Computed values

orthorhombic Sr₃NiAs₂S₂ (Cmcm, orthorhombic) | r2SCAN meta-GGA | ρ 3.75 g/cm3 | signed distance to the hull of all other phases (positive above) 236 meV/atom | atomisation energy per atom 4.10 eV/atom
Mg2RhHfTaO8 (C2) | HSE06 hybrid DFT | volume 11.8 A^3/atom
hexagonal Ir₃PtSn₄ (P6₃/mmc, hexagonal), (101̄0) surface, slab: large | BEEF-vdW, on RPBE's structures | BEEF-vdW hydrogen adsorption energy E_ads -0.59 eV | BEEF-vdW sulfur adsorption energy E_ads -1.05 eV | hydrogen adsorption energy minus sulfur adsorption energy with the BEEF-vdW functional 0.46 eV
orthorhombic AgAl₃P₂S₂ (Pmc2₁, orthorhombic) | r2SCAN meta-GGA | elastic shear modulus 29 GPa | E 78 GPa
SrCu2(BO3)2 (I-42m) | r2SCAN meta-GGA | volume 12.3 A^3/atom; vs experiment: volume 12.21 Å³/atom (100 K, diffraction)
orthorhombic Li₂CaTiO₄ (Pmn2₁, orthorhombic) | r2SCAN meta-GGA | ρ 2.92 g/cm3 | signed distance to the hull of all other phases (positive above) 31 meV/atom | atomisation energy per atom 5.59 eV/atom
trigonal PbScHf₃Ta₂Sb₃S₁₈ (P321, trigonal) | r2SCAN meta-GGA | fractional area of the dominant set of symmetry-equivalent faces on the Wulff polyhedron 73 % | flatness of the Wulff polyhedron 5.64 | degree of elongation of the equilibrium particle shape 1 | ΔEf (5 nm particle) -1.095 eV/atom
KTa3O8 (Cmcm), (010) surface | r²SCAN+rVV10 | IP 6.08 eV
rhombohedral In₂Ti₆N₇ (R3̄m, rhombohedral) | r2SCAN meta-GGA | volume 11.5 A^3/atom
orthorhombic CsLaTa₂O₇ (Pmc2₁, orthorhombic), (100) surface | r2SCAN meta-GGA | surface formation energy 0.28 J/m^2
orthorhombic Ni₅Ge (Cmme, orthorhombic) | r²SCAN, from the Fermi surface | average plasma frequency ωp 2.55 eV
trigonal Ba₃Sr₄Ge₁₃ (P3, trigonal) | r2SCAN meta-GGA | volume 27.1 A^3/atom